Simulation summary

- ordered Sn0.25Si0.75 (Pmmn), uniaxial [010] strain of -1.5%: r2SCAN unit-cell edge length a 4.033 angstrom, b-axis length 7.961 angstrom, unit-cell parameter c 5.774 angstrom, crystal density 3.636 g/cm³, average nearest-neighbor distance ⟨dNN⟩ 2.392 angstrom, minimum first-shell distance around Sn 2.560 angstrom
- V2SiO5 (I41/amd), -1.5% uniaxial strain along [001]: r2SCAN unit-cell edge length a 5.383 angstrom, unit-cell parameter c 12.23 angstrom, crystal density 3.935 g/cm³, average nearest-neighbor distance ⟨dNN⟩ 1.767 angstrom, minimum first-shell distance around O 1.622 angstrom, maximum first-shell bond length around oxygen 2.037 angstrom
- AsGe2PRu4Sr2 (Amm2): r2SCAN unit-cell edge length a 5.961 angstrom, b-axis length 5.958 angstrom, unit-cell parameter c 10.62 angstrom, crystal density 7.312 g/cm³, average nearest-neighbor distance ⟨dNN⟩ 2.540 angstrom, minimum first-shell distance around Ge 2.426 angstrom
- magnesium orthogermanate (Mg2GeO4) (Imma), uniaxial [001] strain of -1%: HSE06 unit-cell edge length a 5.832 angstrom, b-axis length 11.79 angstrom, unit-cell parameter c 8.306 angstrom, crystal density 4.308 g/cm³, average nearest-neighbor distance ⟨dNN⟩ 1.859 angstrom, minimum first-shell distance around Mg 2.029 angstrom; vs experiment: unstrained Mg2GeO4 (orthorhombic, Pnma): density 4.02 g/cm³
- 3R β-CCuNS: HSE06 unit-cell edge length a 3.891 angstrom, unit-cell parameter c 16.42 angstrom, crystal density 2.814 g/cm³, average nearest-neighbor distance ⟨dNN⟩ 1.476 angstrom, average distance from Cu to the nearest atom 1.927 angstrom; vs experiment: a = 3.857, c = 16.449 Å (3-layer polytype, powder X-ray diffraction); CCuNS (phase not stated): density 2.84 g/cm³
- Pb6SSe5 (C2/m), -1% isotropic strain within the (100) plane: HSE06 unit-cell edge length a 7.576 angstrom, b-axis length 12.89 angstrom, unit-cell parameter c 7.444 angstrom, crystal density 8.073 g/cm³, average nearest-neighbor distance ⟨dNN⟩ 3.028 angstrom, minimum first-shell distance around Se 3.053 angstrom
- AlBGa2Sb4 (P3m1): r2SCAN unit-cell edge length a 4.174 angstrom, unit-cell parameter c 13.93 angstrom, crystal density 5.248 g/cm³, average nearest-neighbor distance ⟨dNN⟩ 2.518 angstrom, minimum first-shell distance around Ga 2.597 angstrom, maximum first-shell bond length around gallium 2.655 angstrom
- Ir3LaTi2 (P4/mmm): r2SCAN unit-cell edge length a 3.082 angstrom, unit-cell parameter c 10.85 angstrom, crystal density 13.08 g/cm³, average nearest-neighbor distance ⟨dNN⟩ 2.694 angstrom, mean La–neighbor distance (12 nearest neighbors) 3.177 angstrom